BaAg2MgV2O8 (space group No. 147) by r²SCAN → heat of formation -2.35 eV per atom
Zr2Be2SiB (space group Pmmn) by isotropic Eliashberg theory in r²SCAN → superconducting critical temperature T_c (isotropic Migdal–Eliashberg, r2SCAN) 0.0 K
KHoS2 (space group No. 166) by r²SCAN+rVV10 → heat of formation -2.21 eV per atom
NaMnAs (space group No. 129) by r²SCAN+rVV10 → hole effective mass in the heaviest direction 10.54 mₑ, separation ΔE between the top valence band and the next lower band at the hole band edge 0.00 eV, minimum energy separation to the next conduction band for states near the CBM 0.00 eV, closest approach in energy of the top valence band to the next lower band around the VBM 0.00 eV
lanarkite-type Pb2MoO5 by GGA-PBEsol → V/N 17.3 Å³ per atom; vs lab value: volume = 16.98 Å³/atom (diffraction)
Ba2NiPdH5 (space group No. 107) by r²SCAN → ρ 6.03 g/cc, energy above the convex hull of competing phases 70 meV/atom, cohesive energy 3.18 eV per atom, DOS at the Fermi level 0.26 per eV per atom
MgNb2W2O12 (space group No. 146) by r²SCAN → V/N 12.5 Å³ per atom
fluorite-type CoSi2 by linear response in PBEsol → total EPC strength 0.38
K2TlSbS3 (space group No. 8) by r²SCAN+rVV10 → ρ 4.14 g/cc, energy above the convex hull of competing phases 37 meV/atom, cohesive energy 3.21 eV per atom
KSbO2 (space group No. 15) by r²SCAN → magnetic moment per atom 0.00 Bohr magnetons per atom
ThAuSi (space group No. 109) by isotropic Eliashberg theory in PBEsol → superconducting critical temperature T_c from the isotropic Eliashberg equations 2.8 K
ZrSe2 (space group No. 166) by r²SCAN+D4 → heat of formation -1.57 eV per atom
Al2Se3 (space group Cc) by HSE → magnetic moment per atom 0.00 Bohr magnetons per atom
Th3IrGa5 (space group No. 189) by r²SCAN → heat of formation -0.71 eV per atom
2H-MoSeS (space group P63mc) by rev-vdW-DF2 → V/N 19.1 Å³ per atom
TlSbTe2 (space group No. 194) by HSE06 with spin-orbit coupling → HSE06 band gap reduction due to spin-orbit coupling 0.17 eV
β-LiPb (space group No. 221) by r²SCAN+rVV10 → solar absorptivity of a planar surface 5 %, −ε′/ε″ (532 nm) 12.32, reflectance at 532 nm 96 %, daylight transmittance at a film thickness of 10 nm 42 %, ΔR between polarizations at 532 nm 0 points, principal plasma energy ratio ħω_p,mid/ħω_p,max 1
Cs2ZrF6 (space group No. 164) by HSE → calculated smallest direct band-gap energy E_g,dir 9.22 eV
LiCl (space group Pm-3n) by r²SCAN → V/N 25.6 Å³ per atom; vs lab value: LiCl (Fm-3m): volume = 17.00 Å³/atom (diffraction)
LiSn2As3 (space group No. 36) by r²SCAN → ρ 4.80 g/cc, cohesive energy 3.04 eV per atom
WO3 (space group P63) by DFT-LDA → calculated smallest direct band-gap energy E_g,dir 2.05 eV; vs lab value: WO3 (P21/c): smallest direct gap = 3.5 eV (direct optical gap, photoelectrochemical)
Li3Be2I7 (space group No. 5) by r²SCAN+rVV10 → V/N 32.1 Å³ per atom
InSnCl3 (space group R-3) by the Bethe-Salpeter equation (on r²SCAN's bands) → BSE binding energy of the lowest singlet exciton 0.464 eV, singlet–triplet energy gap ΔE_ST 678.9 meV
CaNb2AlC2 (space group No. 194) by r²SCAN → magnetic moment per atom 0.00 Bohr magnetons per atom